Computed values

VMn in Pm-3m by DFT-r2SCAN -> average volume per atom 13.2 Å³ per atom; vs experimental value: volume 12.19 Å³/atom (diffraction)
Li6Tc3N6HF2 in P63/mcm, #193 by DFT-r2SCAN -> average volume per atom 8.6 Å³ per atom
Li2MgTi3Sb2Te3 in P63mc, #186 by DFT-r2SCAN -> average volume per atom 24.9 Å³ per atom
Nb4MoAs4 in I4/m by DFT-PBEsol -> average volume per atom 17.9 Å³ per atom
bismuth osmium oxide BiOsO4 in Cmcm, #63 by DFT-HSE06 -> average volume per atom 13.1 Å³ per atom
intermetallic La3Sn in I-4, #82, no spin by DFT-r2SCAN -> average volume per atom 35.3 Å³ per atom; vs experimental value: La3Sn (Pm-3m): volume 33.65 Å³/atom (diffraction)
lead fluoride Pb2F3 in P4/mmm, #123 by r2SCAN+rVV10 -> average volume per atom 18.4 Å³ per atom
AuInHfO5 in P21 by DFT-r2SCAN -> average volume per atom 12.6 Å³ per atom